Simulation summary

1. NiPd2SiGe3 in No. 8: DFT-r2SCAN DOS within ~0.4 eV of E_F 0.371 states/eV per atom, Pd2NiGe4–Pd2NiSi4 mixing energy (R-3m endmembers as reference) 8.131 meV atom⁻¹
2. aluminum tin sulfide (AlSnS2) in No. 166: BLYP (remark: doubtful: it includes the strain energy of another functional's geometry) formation energy from the elements -0.73 eV/atom
3. ZnCu2CaBa2O6 in No. 123, (101) facet, 7.3 Å slab: DFT-PBEsol DOS within ~0.2 eV of E_F 0.446 states/eV per atom
4. YbAsO4 in I41/amd: MACE-MPA-0 (machine-learned potential) formation energy from the elements -2.00 eV/atom
5. intermetallic Mg3RhCu2In3 in No. 189, (10-10) facet, 6.6 Å slab: DFT-r2SCAN DOS within ~0.2 eV of E_F 0.401 states/eV per atom
6. gurimite (barium orthovanadate), Lu on the vanadium site (Lu_V), 1/4 substitution: DFT-HSE06 cell parameter a 5.907 Å, lattice constant c 21.38 Å, mean distance between the dopant and its 4 nearest neighbours 2.102 Å, per-atom volume change ΔV/V_0 4.091 %
7. silver aluminium sulfide in No. 166, (10-10) facet, 10.1 Å slab: DFT-HSE06 calculated E_gap 0.16 eV; vs experiment: bulk AgAlS2 (I-42d): band gap = 3.13 eV (single crystal, room-temperature gap)
8. La2Pd2Pb in P4/mbm, Sn substituting for Pb, 1 in 6: HSEsol DOS within ~0.4 eV of E_F 0.472 states/eV per atom